Computed values

Formula; Space group; System; experiment; Method; Remark; Result
F5 Rb2 Ti1; P4/mmm; -; -; DFT (r2SCAN); -; "lattice constant a 6.253 Å; lattice constant c 3.973 Å"
B2 C13 Mo10 Zr10; P1; middle impurity pair; -; DFT (r2SCAN); -; "lattice constant a 7.338 Å; lattice constant b 8.100 Å; lattice constant c 8.463 Å; shortest distance between the two B atoms 4.203 Å"
Mg3 O4 V1; Cmmm; Ta substituting for vanadium, 1/4 substitution; -; hybrid DFT (HSE06); -; "lattice constant a 6.059 Å; lattice constant b 8.536 Å; lattice constant c 2.964 Å; mean distance from the doped site to its 6 nearest neighbours 2.214 Å; change in volume per atom 1.375 %"
Ba1 Ga2 Si2 Sr2; -; (010)-oriented slab, roughly 12 angstroms thick, using the ordered phase's crystallographic axes; -; DFT (PBEsol); -; "lattice constant a 4.169 Å; lattice constant b 18.88 Å; mean distance to the nearest neighbour 2.820 Å; height between the outermost atoms 9.816 Å"
K3 Nb1 O9 Ta2; Cmmm; Ti substituting for Nb, 1/4 substitution; -; DFT (r2SCAN); -; "lattice constant a 5.642 Å; lattice constant b 16.93 Å; lattice constant c 3.987 Å; mean distance from the doped site to its 6 nearest neighbours 1.987 Å; change in volume per atom -0.260 %"
rock-salt CrN; Fm-3m; Pt substituting for Cr, 1 in 16; -; DFT (r2SCAN); not the ground state; "lattice constant a 4.205 Å; mean distance from the doped site to its 6 nearest neighbours 2.134 Å; change in volume per atom 1.606 %"
Al1 As7 Ga6; Imm2; Ge substituting for As (site 2 of 4), 1/14 substitution; -; DFT (r2SCAN); -; "lattice constant a 3.998 Å; lattice constant b 28.16 Å; lattice constant c 5.674 Å; mean distance from the doped site to its 4 nearest neighbours 2.433 Å; change in volume per atom 0.186 %"
Al1 Ga6 N7; Cm; -; -; DFT (r2SCAN); -; "lattice constant a 13.80 Å; lattice constant b 3.167 Å; lattice constant c 7.760 Å"
Al1 O6 Y3; Cmc2₁; Co substituting for Al, 1/4 substitution; -; hybrid DFT (HSE06); -; "lattice constant a 8.814 Å; lattice constant b 11.05 Å; lattice constant c 5.354 Å; mean distance from the doped site to its 4 nearest neighbours 1.859 Å; change in volume per atom 0.444 %"
Pt1 Sr1 Zn1; P6₃/mmc; -; -; DFT (r2SCAN); -; "lattice constant a 4.357 Å; lattice constant c 8.615 Å"
Bi1 Li1 Sr1; Pnma; -; -; hybrid DFT (HSE06); -; "lattice constant a 8.180 Å; lattice constant b 4.907 Å; lattice constant c 8.631 Å; density 5.820 g/cm³; mean distance to the nearest neighbour 3.058 Å; shortest distance between two atoms 2.904 Å"
Mo1 Ta1 W5; Fmm2; -; -; DFT (r2SCAN); -; "lattice constant a 3.179 Å; lattice constant b 4.510 Å; lattice constant c 31.47 Å"
monoclinic lanthanum orthovanadate; -; -; b = 7.276, c = 6.724 Å (monoclinic monazite, 300 K, P21/n setting, powder XRD, on the paper's own axes); hybrid DFT (HSE06); -; "lattice constant a 6.710 Å; lattice constant b 7.282 Å; lattice constant c 8.393 Å; β of the conventional cell 125.6 °"
Co2Ti3Ge4; C2/m; -; -; DFT (r2SCAN); -; "lattice constant a 9.909 Å; lattice constant b 3.856 Å; lattice constant c 7.385 Å; density 6.974 g/cm³; mean distance to the nearest neighbour 2.390 Å; β of the conventional cell 111.3 °"
C1 Ga1 Mn1 Mo1; P-3m1; Sn substituting for Ga, 1/8 substitution; -; DFT (PBEsol); -; "lattice constant a 2.965 Å; lattice constant c 12.71 Å; mean distance from the doped site to its 12 nearest neighbours 2.850 Å; change in volume per atom 1.390 %"
O9 Sc4 Sr3; R3; Hg substituting for Sc (site 2 of 4), 1/8 substitution; -; DFT (r2SCAN); -; "lattice constant a 5.712 Å; lattice constant c 23.76 Å; mean distance from the doped site to its 6 nearest neighbours 2.339 Å; change in volume per atom 2.114 %"
Sc5Si3; P63/mcm; Bi substituting for Sc (8-fold site), 10% Bi; -; DFT (r2SCAN); -; "lattice constant a 8.016 Å; lattice constant c 5.781 Å; mean distance from the doped site to its 8 nearest neighbours 2.972 Å; change in volume per atom 2.350 %"
ordered Ta₀.₅Nb₀.₅N; P-62m; -; -; DFT (r2SCAN); -; "lattice constant a 5.100 Å; lattice constant c 5.762 Å; density 11.59 g/cm³; mean distance to the nearest neighbour 2.227 Å; shortest distance between two atoms 2.225 Å"
CrSi2-type tantalum digermanide; -; -; a = 4.96, c = 6.75 Å (C40); DFT (r2SCAN); -; "lattice constant a 4.971 Å; lattice constant c 6.742 Å"
La1 Rh6 Sn4; P-6m2; Pb substituting for Sn (9-fold site), 1/12 substitution; -; DFT (r2SCAN); -; "lattice constant a 7.599 Å; lattice constant c 4.085 Å; mean distance from the doped site to its 9 nearest neighbours 2.709 Å; change in volume per atom 0.657 %"
Mn1 Mo1 V2; Fm-3m; -; -; DFT (PBEsol); -; "lattice constant a 5.884 Å; density 8.242 g/cm³; mean distance to the nearest neighbour 2.548 Å; shortest distance between two atoms 2.548 Å"
Hf1 S6 Sn1 V1; Cm; -; -; r²SCAN+D3(BJ); -; "lattice constant a 13.23 Å; lattice constant b 3.550 Å; lattice constant c 8.420 Å; density 4.699 g/cm³; mean distance to the nearest neighbour 2.444 Å; β of the conventional cell 105.0 °"
Ba1 Hg1 Se2; Pmc2₁; Cd substituting for Hg (3-fold site), 12.5% Cd doping; -; hybrid DFT (HSE06); -; "lattice constant a 4.406 Å; lattice constant b 15.04 Å; lattice constant c 7.686 Å; mean distance from the doped site to its 3 nearest neighbours 2.634 Å; change in volume per atom -0.093 %"
Ga2 La2 Sn1; P4/mbm; -; -; DFT (r2SCAN); -; "lattice constant a 7.507 Å; lattice constant c 4.689 Å"
VPt14Zn; P4/mmm; Pd substituting for Pt (site 1 of 5), 1 in 28; -; DFT (r2SCAN); -; "lattice constant a 5.520 Å; lattice constant c 7.853 Å; mean distance from the doped site to its 12 nearest neighbours 2.793 Å; change in volume per atom -0.153 %"
C3 N1 Ti3 Zr1; R3m; -; -; DFT (r2SCAN); -; "lattice constant a 3.127 Å; lattice constant c 30.40 Å"
La2ScRh4Ge3; C222; As substituting for Ge (5-fold site), 1 in 9; -; DFT (r2SCAN); -; "lattice constant a 5.911 Å; lattice constant b 5.911 Å; lattice constant c 10.92 Å; mean distance from the doped site to its 5 nearest neighbours 2.487 Å; change in volume per atom -0.156 %"
Ba1 Sr2 Zn1; P4mm; -; -; DFT (r2SCAN); -; "lattice constant a 4.101 Å; lattice constant c 10.54 Å; density 3.539 g/cm³; mean distance to the nearest neighbour 3.602 Å; shortest distance between two atoms 3.388 Å"
ordered Rb₂S₀.₅Se₀.₅; P4/mmm; -; -; hybrid DFT (HSE06); -; "lattice constant a 5.600 Å; lattice constant c 7.934 Å; density 3.023 g/cm³; mean distance to the nearest neighbour 3.411 Å; shortest distance between two atoms 3.401 Å"
Mo1 Nb1 Rh1 Ta1; F-43m; Au substituting for Rh, 1/8 substitution; -; DFT (r2SCAN); -; "lattice constant a 6.397 Å; mean distance from the doped site to its 8 nearest neighbours 2.813 Å; change in volume per atom 0.744 %"
Cd1 Se1 Te5 Zn5; Cm; -; -; DFT (PBEsol); -; "lattice constant a 15.97 Å; lattice constant b 4.280 Å; lattice constant c 10.20 Å"
O4 Sn2 Ti1; P4₂/mbc; W substituting for Ti, 1/4 substitution; -; DFT (r2SCAN); -; "lattice constant a 8.620 Å; lattice constant c 5.836 Å; mean distance from the doped site to its 6 nearest neighbours 1.985 Å; change in volume per atom 0.510 %"